Computed values

* C5FeO5 in C2/c, #15, at 2 GPa: rVV10 cell volume per atom 13.5 Å³/atom; vs lab value: C5FeO5 (C2/c) at ambient pressure: volume 16.01 Å³/atom (diffraction)
* CuGe2As3 in Imm2, #44: PET-OMat-S (machine-learned potential) formation energy from the elements -0.02 eV atom⁻¹
* In3Ru7 in C2/m, #12: DFT (PBEsol) (remark: without LO-TO splitting) highest optical phonon frequency at Γ 245 cm⁻¹
* Co4FeZr in F-43m, #216: SevenNet-0 (machine-learned potential) cell volume per atom 12.8 Å³/atom
* Al2Cd2Se3Te2 in P-3m1, #164, -1.5% biaxial strain in the (0001) plane: HSE06+D3 computed bandgap energy 1.73 eV
* Ag4Ca3Sr in P3m1, #156: DFT (PBEsol) cell volume per atom 30.7 Å³/atom
* Ni2TiSc in P4/mmm, #123: HSE06 hybrid DFT (remark: doubtful: it includes the strain energy of another functional's geometry) formation energy from the elements -0.42 eV atom⁻¹
* LaAg2BiS4 in P2/m: r2SCAN meta-GGA computed bandgap energy 0.97 eV
* YHfNO2 in I212121: DFT-LDA computed minimum direct band gap 2.901 eV
* YLaNa2Se4 in P2/m, #10: BLYP (remark: doubtful) electron band mass 0.57 m₀
* Sn4CdPbS6 in P2/m, #10, at 4 GPa: optPBE-vdW computed bandgap energy 0.00 eV
* 1T-HfTe2, -2.4% biaxial strain in the (0001) plane: rev-vdW-DF2 D(E) averaged from about 0.2 eV below to about 0.2 eV above E_F 0.312 states/eV per atom, Fermi-surface average of v_F 5.393 10⁵ m/s, energy difference ΔE with respect to the unstrained lattice 9.710 meV/atom, mean in-plane stress (negative in compression) -2.057 GPa
* V3BaO8 in P21/m, #11: DFT (PBEsol) net magnetic moment μ 0.08 μB per atom
* Ta2Hf3Se9Te in P3m1, #156: rVV10 cell volume per atom 25.1 Å³/atom
* PuGe2 in P6/mmm: DFT (PBEsol) (remark: not the ground state) elastic stiffness constant C12 96.78 GPa, elastic stiffness constant C13 43.71 GPa, elastic stiffness constant C33 98.20 GPa, elastic stiffness constant C44 37.66 GPa, largest atomic spin magnetic moment 5.026 μB, ν (Hill average) 0.353
* CrV2Ti in Fm-3m, #225: r2SCAN meta-GGA D(E) averaged from about 0.2 eV below to about 0.2 eV above E_F 1.604 states/eV per atom, Fermi-surface average of v_F 3.515 10⁵ m/s
* InK2H5 in P4/mmm, #123: vdW-DF-cx softest optical mode frequency at q = 0 (negative if unstable) 69.21 cm⁻¹
* Ge3Pb3C4 in R3m, #160: SevenNet-l3i5 (machine-learned potential) (remark: doubtful: it relaxed to a cell whose proportions differ from the given one's by over 8%; without LO-TO splitting) highest optical phonon frequency at Γ 831 cm⁻¹
* Sn4CoOs in I422, #97: HSE06 hybrid DFT computed bandgap energy 0.00 eV
* Cd3Be2S3Te2 in I-4m2: HSE06 hybrid DFT computed bandgap energy 1.46 eV
* In3Ni2Co2Hf in P-4m2, #115: r2SCAN meta-GGA density 10.23 g/cc, avg. NN distance r_NN 2.698 angstrom, unit cell dimension a 4.424 angstrom, lattice parameter c 6.287 angstrom, average first-shell bond length around the In site 2.803 angstrom
* Kr in P63/mmc: SCAN+rVV10 cell volume per atom 42.5 Å³/atom
* NiCo3 in P63/mmc, #194, -1.6% uniaxial strain along [1-100]: r2SCAN meta-GGA net magnetic moment μ 1.49 μB per atom
* La4HF3Cl8 in Imm2: rVV10 cell volume per atom 23.7 Å³/atom
* 4H-Si: optB88-vdW incompressibility 88 GPa; vs lab value: Si (Fd-3m): bulk modulus 98 GPa (isothermal)
* In4Cu2AsPSe4 in C222, #21: PET-OMAD-S (machine-learned potential) Voigt–Reuss–Hill shear modulus 23.02 GPa, Hill Young's modulus E_H 61.15 GPa, ν (Hill average) 0.328, v_L (polycrystal) 4.015 km s⁻¹, transverse wave speed c_T in a polycrystalline solid 2.030 km s⁻¹, θ_D^el 231.8 K
* Pd8Ru in I4/mmm, #139: r2SCAN meta-GGA spin polarisation near the Fermi level -42.42 %, Voigt–Reuss–Hill shear modulus 69.12 GPa, Hill Young's modulus E_H 184.4 GPa, elastic stiffness constant C11 294.8 GPa, elastic stiffness constant C12 103.5 GPa, elastic stiffness constant C13 156.9 GPa
* NdLa3Te4Cl4 in Pmm2, #25: HSE06 hybrid DFT largest atomic spin magnetic moment 2.880 μB
* BeHg3TeS3 in Amm2: BEEF-vdW formation energy from the elements -0.19 eV atom⁻¹
* Pd9Mn7 in I4/mmm, #139: PBEsol+DMFT (remark: not the ground state) largest screened d-shell local moment in the paramagnetic phase 4.004 μB, maximum equal-time d-shell moment 4.086 μB
* Al8N2P4SbAs in Fmm2, #42, +3% uniaxial strain along [001]: r2SCAN meta-GGA distance from As to its farthest first-shell neighbor 2.429 angstrom, average transverse strain -0.901 %
* Al3Ni2Mn in P4/mmm, #123: DFT (PBEsol) (remark: not the ground state) elastic stiffness constant C13 139.6 GPa, elastic stiffness constant C33 183.8 GPa, elastic stiffness constant C44 134.3 GPa, largest atomic spin magnetic moment 2.063 μB, magnetocrystalline anisotropy energy (MAE, easy axis positive) 0.048 meV/atom, uniaxial magnetocrystalline anisotropy constant K_u (positive for easy axis) 0.638 MJ/m³